First-principles data

We ran r2SCAN+rVV10 on CaGeAs [Cmcm] and found that its ΔE_f is -0.76 eV per atom.

When LiMg7AlV6O15 [P1] is calculated with r2SCAN+U, the crystal density is 4.37 g cm⁻³ and the energy relative to the most stable decomposition products is 36 meV per atom.

When arsenic telluride [P-3c1] is calculated with r2SCAN+rVV10, the V/N is 29.4 Å3/atom. In experiments on As2Te3 (C2/m), the volume is 28.45 Å³/atom (diffraction).

When Ba25TiF54 [P1] is calculated with r²SCAN, the V/N is 20.0 Å3/atom.

When Zr4NbMo12SbO48 [P31m] is calculated with HSE06, the calculated lowest direct bandgap is 2.61 eV and the calculated band gap with SOC is 2.58 eV.

We ran r²SCAN on the (100) surface plane of Ni3Os2Al6 [Immm] (no spin) and found that its surface energy is 2.01 J m-2.

When CdSnAs2 [Cmmm] is calculated with r2SCAN+rVV10, the V/N is 29.6 Å3/atom.

When Mg2ThO4 [P4/nmm] is calculated with r2SCAN+U, the magnetization M is 0.00 μ_B/atom.

When SrCa3Lu8O16 [Pmc21] is calculated with r²SCAN, the crystal density is 8.28 g cm⁻³, the energy relative to the most stable decomposition products is 26 meV per atom and the crystal binding energy relative to isolated atoms is 6.79 eV per atom.

We ran r²SCAN on Mg2Cu3Si [P6_3/mmc] and found that its V/N is 14.0 Å3/atom.

When TlCrGeSeS3 [R-3] is calculated with HSE06, the calculated lowest direct bandgap is 1.89 eV and the calculated band gap with SOC is 1.82 eV.

We ran r²SCAN on Ni2Pt2H [R-3m] and found that its B_0 is 238 GPa.

When Mn2Co5Ir13 [Cm] is calculated with r²SCAN, the ΔE_f is -0.06 eV per atom.

We ran r²SCAN on the (211) surface plane of nickel digermanide [Fm-3m] (no spin) and found that its WF is 4.68 eV.

We ran r²SCAN on He at an interstitial site (He_i) in Sc6Ta2C7 [Fm-3m] and found that its interstitial helium binding energy is -0.61 eV, its ΔV on adding one He atom is 1.8 Å^3 and its change in the cell's net magnetic moment due to a single helium interstitial is -0.79 μ_B.

When Ba3BeO3(O2) [Pma2] is calculated with GGA-PBEsol, the V/N is 17.4 Å3/atom.